DFT results

| Compound | Space group | System | Functional | Remark | Result | observed |
|---|---|---|---|---|---|---|
| orthorhombic zinc germanium nitride | - | substitutional beryllium impurity at the zinc site (BeZn), 1/8 substitution | DFT-PBEsol | - | lattice constant a 5.413 Å; lattice constant b 6.346 Å; lattice constant c 5.146 Å; mean distance from the doped site to its 4 nearest neighbours 1.833 Å; change in volume per atom -2.354 % | - |
| BeGeN2(110) surface | I-42d, No. 122 | slab thickness = 4.4 Å | DFT-r2SCAN | - | calculated band gap 1.44 eV | bulk BeGeN2 (Pmc21): band gap = 4.9 eV (powder, diffuse reflectance) |
| Ni4Ti3 | R-3, No. 148 | substitutional scandium impurity at the nickel site (ScNi) (14-fold site), 1/16 substitution | DFT-r2SCAN | - | lattice constant a 11.21 Å; lattice constant c 5.134 Å; mean distance from the doped site to its 14 nearest neighbours 2.795 Å; change in volume per atom 3.586 % | - |
| Ga3ZnZr2 | R-3m, No. 166 | - | BEEF-vdW | - | density of states within about 0.4 eV of the Fermi level 0.479 states/eV per atom | - |
| alpha-stannous oxide | - | substitutional carbon impurity at the oxygen site (CO), 1/16 substitution | optB86b-vdW | doubtful: it includes the strain energy of another functional's geometry | substitution energy 6.43 eV | - |
| BaP2O4H4 | Ccce, No. 68 | neutral copper at an interstitial site (Cu_i), 44-atom cell, chemical potentials of the pure elements | rVV10 | - | formation energy 3.54 eV | - |
| Rb4Ag2As2SeS7 | P1 | middle pair | DFT-r2SCAN | - | interaction energy of the pair (negative for attraction) -0.015 eV | - |
| FeZr5Sb3 | P6_3/mcm, No. 193 | substitutional cobalt impurity at the iron site (CoFe), 1/4 substitution | PBEsol+DMFT | - | largest lasting moment of a d shell in the paramagnet 0.900 μB; largest instantaneous moment of a d shell 1.935 μB | - |
| CuGe2P3 | Imm2, No. 44 | neutral phosphorus self-interstitial (P_i), 30-atom cell, chemical potentials of the pure elements | DFT-r2SCAN | - | formation energy 3.12 eV | - |
| Nb3MgO8 | Cm, No. 8 | - | MACE-MPA-0 (machine-learned potential) | - | bulk modulus 139 GPa | - |
| W2Mo4Si3 | C2, No. 5 | - | PET-OMat-S (machine-learned potential) | - | bulk modulus 147 GPa | - |
| PdMnYSi2(100) surface | I-4m2, No. 119 | slab thickness = 8.0 Å | optB88-vdW | - | magnetic moment 0.66 μB per atom | - |
| GaNiO3(001) surface | R-3, No. 148 | slab thickness = 8.8 Å | DFT-PBEsol | - | mean distance to the nearest neighbour 1.871 Å; distance between the film's outermost nuclei 6.745 Å; shortest distance between two atoms 1.804 Å | - |
| ordered Ge0.625Si0.375 | Pm, No. 6 | substitutional bismuth impurity at the silicon site (BiSi) (site 2 of 3), 1/24 substitution | DFT-r2SCAN | - | lattice constant a 6.500 Å; lattice constant b 3.956 Å; lattice constant c 6.832 Å; mean distance from the doped site to its 4 nearest neighbours 2.711 Å; change in volume per atom 1.427 % | - |
| Au4RhSc5(110) surface | P4/mmm, No. 123 | slab thickness = 7.0 Å | DFT-r2SCAN | - | work function 3.59 eV | - |
| NiV | P4/nmm, No. 129 | substitutional gold impurity at the nickel site (Au_Ni), 1/16 substitution | DFT (LDA) | doubtful: it includes the strain energy of another functional's geometry | substitution energy 0.78 eV | - |